Simulation summary

chalcopyrite CuGaSe2 (I-42d), +0.5% uniaxial strain along [110]; MACE-MPA-0 (machine-learned potential) (remark: without LO-TO splitting); highest-frequency Γ mode without LO–TO splitting: 222 cm⁻¹ [measured: unstrained CuGaSe2 (I-42d): highest zone-centre phonon = 257 cm⁻¹ (polarised infrared reflectivity)]